DFT results

[SCAN] CuGaO2 (R-3m), on the lattice of CuAlO2: conduction-band effective mass = 0.52 m₀
[PBE] CaMg2Bi2 (P-3m1), on the lattice of CaMg2Sb2: bulk modulus K = 45 GPa [measured: unstrained CaMg2Bi2 (P-3m1): bulk modulus 37 GPa (synchrotron XRD in a diamond anvil cell)]
[r²SCAN] TaWMo₂Se₈ (P3m1): density of states N(E) averaged over approximately EF ± 0.4 eV = 0.186 states/eV per atom
[PBE] MgNiO2 (P-3m1): ρ = 5.097 g/cm³, average distance from each atom to its closest neighbor = 2.103 angstrom, a = 2.994 angstrom, unit-cell edge length c = 14.48 angstrom
[LDA] w-BN (P63mc): harmonic average of the effective mass of holes over crystal directions = 0.691 m₀
[LDA] MgZnSe₂ (P6₃mc), +2.4% biaxial strain in the (0001) plane: out-of-plane strain ε⊥ for the (0001) orientation = -1.858 %
[r²SCAN+D3(BJ)] InB₅N₆ (P3m1): ρ = 3.301 g/cm³, average distance from each atom to its closest neighbor = 1.615 angstrom, a = 2.540 angstrom, unit-cell edge length c = 22.77 angstrom, In-site bond length averaged over the 3 nearest neighbours = 2.359 angstrom
[PBE] GeTi₂O₆ (C222): softest optical mode frequency at q = 0 (negative if unstable) = -33.91 1/cm, average high-frequency dielectric constant = 3.238
[HSE06@PBE] BiSbIBr₅, 2D sheet (remark: doubtful): CBM depth below vacuum = 4.10 eV
[PBE] CuWO₄ (copper tungstate) (P1̄), +0.5% uniaxial strain along [010]: V/N = 11.9 Å³ per atom [measured: unstrained CuWO4 (P-1): volume 11.02 Å³/atom (diffraction)]
[PBE] HfTi₂VO₈ (Pmmm): density of states N(E) averaged over approximately EF ± 0.4 eV = 0.218 states/eV per atom, spin polarization ratio near the Fermi energy = 95.88 %, maximum local spin moment = 1.139 Bohr magnetons
[PBE] In₆PAs₄Sb (R3): calculated bandgap energy = 0.00 eV
[PBEsol] Na₂TiO₃ (Immm): formation energy per atom = -2.38 eV atom⁻¹ [measured: Na2TiO3 (A): formation enthalpy -1576.1 kJ/mol (298 K)]
[LDA] In₂GaAlO₆ (P6̄m2), -1.5% biaxial strain in the (0001) plane: V/N = 10.9 Å³ per atom
[GLLB-SC] alpha-cesium tin bromide, -1% biaxial strain in the (110) plane: harmonic average of the effective mass of holes over crystal directions = 0.078 m₀
[PBE] Ti₈C₅ (R3̄m), at 4 GPa: change in cell volume = -2.243 %
[PBEsol] InGa2Al3P6 (Cm), +1.6% uniaxial strain along [001]: calculated bandgap energy = 1.32 eV
[r²SCAN+rVV10] BiVSe₄ (Cm) (remark: doubtful: it includes the strain energy of another functional's geometry): formation energy per atom = -0.36 eV atom⁻¹
[PBE] Mg5ZnO6 (P2/m), -2.4% uniaxial strain along [001] (remark: without LO-TO splitting): highest-frequency Γ mode without LO–TO splitting = 623 1/cm
[GW (G0W0@PBE)] rutile hafnia, at 3 GPa: calculated bandgap energy = 5.51 eV [measured: HfO2 (amorphous) at ambient pressure: band gap 5.7 eV (electron energy loss spectroscopy)]
[PET-OMat-S (machine-learned potential)] CuBiF₄ (R3̄m): V/N = 14.7 Å³ per atom
[PBE] Ga₃AlP₂Sb₂ (Amm2): formation energy per atom = -0.24 eV atom⁻¹
[r²SCAN] CdZnAsF (P-6m2), at 6 GPa: V/N = 19.5 Å³ per atom
[RPBE] SiGe (I4̄m2), -2.4% biaxial strain in the (001) plane: conduction-band effective mass = 0.27 m₀